CuSnOF₇ in P4mm / r2SCAN+rVV10 / max. atomic moment 0.99 Bohr magnetons / magnetization 0.24 T / energy of the lowest non-ferromagnetic order relative to the ferromagnetic state 7 meV per magnetic atom
Yb₂MoN₄ in Fddd / r²SCAN (remark: the magnetic order is undecided) / max. atomic moment 0.82 Bohr magnetons / magnetization 0.00 T
Cu₂WO₅ in C2/m / r2SCAN+U / max. atomic moment 0.64 Bohr magnetons / magnetization 0.00 T / energy of the lowest non-ferromagnetic order relative to the ferromagnetic state -12 meV per magnetic atom
WSeF₂ in Pccn / r2SCAN+U+rVV10 / max. atomic moment 1.39 Bohr magnetons / magnetization 0.00 T
MnTiTe₂ in Pnma / r2SCAN+rVV10 / max. atomic moment 4.28 Bohr magnetons / magnetization 0.00 T / unsigned degree of spin polarisation at E_F 0.00 % / energy of the lowest non-ferromagnetic order relative to the ferromagnetic state -114 meV per magnetic atom
Sc₃TiMnP₅ in P3m1 / r2SCAN+rVV10 / max. atomic moment 3.74 Bohr magnetons / magnetization 0.00 T / unsigned degree of spin polarisation at E_F 0.00 % / energy of the lowest non-ferromagnetic order relative to the ferromagnetic state -136 meV per magnetic atom
MgNiO₂ in Fd3̄m / r2SCAN+U / max. atomic moment 1.70 Bohr magnetons / magnetization 0.63 T / energy of the lowest non-ferromagnetic order relative to the ferromagnetic state 1.2 meV per magnetic atom
CoPd₁₄Tl₅BH₄ in P4/m / r²SCAN / max. atomic moment 1.24 Bohr magnetons / magnetization 0.00 T / unsigned degree of spin polarisation at E_F 0.00 % / energy of the lowest non-ferromagnetic order relative to the ferromagnetic state -79 meV per magnetic atom
MnO in P21/c / r2SCAN+U / max. atomic moment 3.99 Bohr magnetons / magnetization 0.00 T / energy of the lowest non-ferromagnetic order relative to the ferromagnetic state -125.6 meV per magnetic atom; vs experimental value: MnO (Fm-3m): ordered moment 5 μB (for Mn, neutron diffraction)
CrNb2O6 in P42/mnm / r2SCANh / max. atomic moment 2.45 Bohr magnetons / magnetization 0.00 T / energy of the lowest non-ferromagnetic order relative to the ferromagnetic state -4 meV per magnetic atom
TlCuFe₂Se₂S₂ in I4̄m2 / r²SCAN / max. atomic moment 3.38 Bohr magnetons / magnetization 0.00 T / energy of the lowest non-ferromagnetic order relative to the ferromagnetic state -417.9 meV per magnetic atom
BaFe₁₂O₁₉ in P6₃mc / r²SCAN / max. atomic moment 3.82 Bohr magnetons / magnetization 0.67 T / energy of the lowest non-ferromagnetic order relative to the ferromagnetic state -346 meV per magnetic atom; vs experimental value: BaFe12O19 (P63/mmc): ordered moment 4.27 μB (single crystal, for Fe, 4 K, single-crystal neutron diffraction); BaFe12O19 (magnetoplumbite, P63/mmc): saturation magnetisation 0.46 T (ceramic, sintered permanent magnet)
Cr₃TaS₈ in P6̄m2 / r²SCAN / max. atomic moment 1.78 Bohr magnetons / magnetization 0.03 T / unsigned degree of spin polarisation at E_F 26 %
MnCo2Al4 in R-3m / r²SCAN / max. atomic moment 3.17 Bohr magnetons / magnetization 0.00 T / unsigned degree of spin polarisation at E_F 0.00 % / energy of the lowest non-ferromagnetic order relative to the ferromagnetic state -16 meV per magnetic atom
CaScCF in P2/m / r²SCAN (remark: the magnetic order is undecided) / max. atomic moment 0.08 Bohr magnetons / magnetization 0.01 T / unsigned degree of spin polarisation at E_F 10 %
Co₂Hf₂NbN₅ in P2₁/m / r²SCAN (remark: the magnetic order is undecided) / max. atomic moment 1.96 Bohr magnetons / magnetization 0.03 T / unsigned degree of spin polarisation at E_F 42 %